DFT results

Formula; Symmetry; System; Functional; Remark; Result; experiment
ZrMoSi2C4; P3m1; P3m1 atomic arrangement with 30% mixed pairs; r2SCAN meta-GGA; -; ΔEf 0.06 eV atom⁻¹; -
AmOCl; P4/nmm; [110] axis strained uniaxially by +0.75%; HSE06 hybrid DFT; -; magnetic moment 2.00 μ_B/atom; -
barium yttrium iron oxide (Ba2YFe3O8); P4/mmm; -2.25% (100) biaxial strain, out-of-plane dimension fixed; GGA-PBEsol; -; "electronic DOS in a window of about ±0.4 eV centered on the Fermi energy 0.407 states/eV per atom; DOS spin polarization near EF -53.01 %; largest single-site spin moment (m_max) 3.016 μB"; unstrained Ba2YFe3O8 (P4/mmm): ordered moment = 3.8 μB (for Fe, 10 K, neutron diffraction)
Fe4PtPd2Ni3 intermetallic; P4mm; -; GGA-PBEsol; -; volume per atom 12.2 Å³ per atom; -
C10H10Br6IN2P; C2/m; under 1 GPa; DFT-LDA; -; volume per atom 13.6 Å³ per atom; -
MgLu3Rh3Cu2 intermetallic; Amm2; -0.8% (001) biaxial strain; GGA-PBEsol; -; volume per atom 17.5 Å³ per atom; -
BeCu2GeTe4; I-4; -; PET-OMAD-S+D3(BJ) (machine-learned potential); -; "Voigt–Reuss–Hill shear modulus 27.30 GPa; E_Hill 71.56 GPa; c11 86.52 GPa; c12 52.06 GPa; c13 51.45 GPa; c33 84.10 GPa"; -
calcium copper oxide (CaCu2O2); I41/amd; -; MACE-MPA-0 (machine-learned potential); -; ΔEf -1.51 eV atom⁻¹; -
barium cobalt germanide (BaCo2Ge); P63/mmc; under 3 GPa; GGA-PBEsol; -; "electronic DOS in a window of about ±0.2 eV centered on the Fermi energy 1.277 states/eV per atom; DOS spin polarization near EF -57.03 %; largest single-site spin moment (m_max) 0.732 μB; magnetocrystalline anisotropy energy E_MCA (positive favors an easy axis) -0.069 meV per atom; K_MCA (> 0 for an easy axis) -0.572 MJ/m³; mL (most magnetic element) 0.031 μB"; -
C5H4N2O2; P21/m; [010] axis strained uniaxially by -3%; rVV10; -; volume per atom 9.3 Å³ per atom; unstrained C5H4N2O2 (P21/m): volume = 10.17 Å³/atom (293 K, diffraction)
In3Al3P4As2; P3m1; -; GGA-PBEsol; -; calculated min. direct gap 0.936 eV; -
Cu3BrI2; Imm2; -; MS-PBEl; -; ΔEf -0.11 eV atom⁻¹; -
ilmenite CdSnO3; R-3; [1-100] axis strained uniaxially by +2.4%; HSE06 hybrid DFT; doubtful; harmonic average of the effective mass of holes over crystal directions 2.413 m0; -
La2AuZnSi2; P-6m2; -; HSE12s; -; electronic DOS in a window of about ±0.2 eV centered on the Fermi energy 0.665 states/eV per atom; -
manganese germanide (Mn3Ge); P63/mmc; [1-100] axis strained uniaxially by +2.4%; AM05; -; calculated bandgap energy 0.00 eV; unstrained Mn3Ge (phase not stated): band gap = 0 eV (a metal, no gap)
InGa5BAs7; R3m; -; PET-OMAD-S (machine-learned potential); -; "c44 31.36 GPa; νH 0.274; empirical-model Hv 5.395 GPa; longitudinal wave velocity of the polycrystalline aggregate 4.633 km s⁻¹; vt (polycrystal) 2.583 km s⁻¹; Debye temperature ΘD from the average sound velocity 305.0 K"; -
InSc2Al4N7; R3m; +2% biaxial strain in the (0001) plane, other dimensions held; GW (G₀W₀@HSE06); -; calculated min. direct gap 2.961 eV; -
Ni6Ga2Cd; C2/m; -; r2SCAN meta-GGA; -; "ρ 9.202 g/cc; average nearest-neighbor distance 2.440 angstrom; a-axis length 4.370 angstrom; unit-cell parameter b 12.87 angstrom; c 4.386 angstrom; β angle of the conventional unit cell 118.0 degrees"; -
GeSiO4; P-421m; -1.6% biaxial strain in the (100) plane; MACE-MPA-0 (machine-learned potential); -; volume per atom 8.7 Å³ per atom; -
MnFeNi4Ga2 intermetallic; P4/mmm; [001] axis strained uniaxially by +3%; SevenNet-0 (machine-learned potential); -; volume per atom 12.0 Å³ per atom; -
In2Al3P5; R3m; -; PET-OMat-S (machine-learned potential); -; volume per atom 23.0 Å³ per atom; -
Nb3WPt8 intermetallic; Immm; -; AM05; -; calculated bandgap energy 0.00 eV; -
C12H12Cl4N2Ni; P-1; -; r2SCAN+D3(BJ); -; ΔEf -0.25 eV atom⁻¹; -
calcium chromium fluoride (CaCrF6); R-3; -; GGA-PBEsol; -; "electronic DOS in a window of about ±0.2 eV centered on the Fermi energy 0.942 states/eV per atom; DOS spin polarization near EF 100 %; Voigt–Reuss–Hill shear modulus 13.19 GPa; E_Hill 23.71 GPa; c11 23.08 GPa; c12 -13.32 GPa"; -
hafnium niobium germanide (Hf2NbGe2); P4/mbm; -; GGA-PBEsol; without LO-TO splitting; ω_max(Γ) 277 cm⁻¹; -
InWN3; Pmc21; +2% biaxial strain in the (001) plane; HSE06 hybrid DFT; -; "strong optical absorption onset E_onset at 10 μm⁻¹ 2.525 eV; optical reflectivity at a wavelength of 589 nm 35.51 %; refractive index at 589 nm 3.947; Im(ñ) at 589 nm 0.098; refractive index at 193 nm 2.057; Im(ñ) at 193 nm 1.802"; -
Pt3Ag7 intermetallic; Amm2; -; MACE-MPA-0 (machine-learned potential); without LO-TO splitting; ω_max(Γ) 160 cm⁻¹; -
GaBN2; P3m1; +1% (0001) biaxial strain; SCAN; -; CBM effective mass 0.33 m0; -
SnW3S3Se5; P3m1; -; GFN1-xTB (tight binding); doubtful: it relaxed to a cell whose proportions differ from the given one's by over 8%; volume per atom 18.0 Å³ per atom; -
hafnium zirconium tin sulfide (Hf2ZrSnS8); P-1; P-1 ordering; SevenNet-l3i5+D3(BJ) (machine-learned potential); -; ΔEf -1.38 eV atom⁻¹; -
W2RuNi; P4/mmm; -; r2SCAN-L; -; volume per atom 14.1 Å³ per atom; -
AuPF6; F-43m; -; GGA-PBEsol; -; volume per atom 14.4 Å³ per atom; -